Calculated properties

SevenNet-0 (machine-learned potential) gives Mg8As4Br3Cl (R-3m) an elastic constant C11 of 68.54 GPa, an elastic constant C12 of 42.78 GPa, an elastic constant C13 of 20.56 GPa, an elastic constant C33 of 76.17 GPa, an elastic constant C44 of -6.74 GPa and a frequency of the highest optical mode at Γ in the computed cell of 246.7 cm⁻¹.
AM05 gives Bi2Se (P-3m1) (remark: doubtful) an average DOS within approximately ±0.4 eV of the Fermi level of 0.572 states/eV per atom.
PBEsol gives Cu2PdSn (P2_1/m) a formation energy from the elements of -0.2 eV per atom.
r2SCAN gives the (010) surface of GeSi3C (Cm) (slab thickness = 5.3 Å) a vacuum work function of 4.9 eV.
HSE06@PBE predicts that the (001) surface of ordered Si0.5Ge0.5 (C2/m) (13.4 Å thick hydrogen-passivated film) has a calculated E_gap of 1.6 eV. Measurements on Si0.5Ge0.5 (alloy, amorphous) find an optical gap of 1.45 eV (film, hydrogenated a-Si,Ge:H, about 50 at.% Ge, glow discharge, Tauc plot).
PBEsol predicts that a Ga atom occupying a Zn lattice site (Ga_{Zn}) (site 5 of 5) in ordered Mg0.375Zn0.625O (P3m1) (site fraction 1/15) has a unit-cell edge length a of 3.265 Å, a c lattice constant of 20.66 Å, an average nearest-neighbor distance at the 4-coordinate dopant site of 1.895 Å and a per-atom volume change ΔV/V0 of 0.543 %.
PBE gives InGa2AlSb4 (Cm) a Hill-averaged shear modulus GH of 25.35 GPa, an E_Hill of 63.53 GPa, a frequency of the highest optical mode at Γ in the computed cell of 293.9 cm⁻¹, a mixing enthalpy with respect to Cm Ga3AlSb4 and Cm In3AlSb4 of 7.630 meV/atom, a Poisson's ratio (Voigt–Reuss–Hill average) of 0.253 and a hardness (Vickers, empirical estimate) of 3.828 GPa.
PBEsol gives the (010) surface of Au2O3 (Fdd2) (6.4 Å film) (remark: doubtful: the gap is so narrow that the bands may be crossed or inverted) a calculated minimum vertical band gap of 0.159 eV.
r2SCAN+rVV10 gives a Pb atom occupying a Sc lattice site (Pb_{Sc}) (site 2 of 4) in Y3Sc4N7 (R3m) (site fraction 1/12) (remark: doubtful: the moment doesn't fit the electron count, so bands are partly filled on this k-mesh) a total spin moment per cell of 0.625 μB and a maximum site-projected spin moment of 0.095 μB.
r2SCAN gives a H atom occupying a N lattice site (H_{N}) (next to 2 Nb and 4 Ti) in Ti2NbVN4 (Pmmm) (6.25% H-doped) a unit-cell edge length a of 3.005 Å, a b lattice parameter of 4.242 Å, a c lattice constant of 6.013 Å, an average nearest-neighbor distance at the 6-coordinate dopant site of 2.113 Å and a per-atom volume change ΔV/V0 of -0.656 %.
MS2 predicts that ordered InAs0.5Sb0.5 (Pmn2_1) has a calculated E_gap of 0.0 eV. In the lab, InAs0.5Sb0.5 (alloy, zinc blende, F-43m) shows a band gap of 0.11 eV (film, 5 K, magneto-infrared transmission).
LDA gives the (001) surface of rock-salt zirconium nitride (slab thickness = 6.8 Å) an average DOS within approximately ±0.2 eV of the Fermi level of 0.331 states/eV per atom.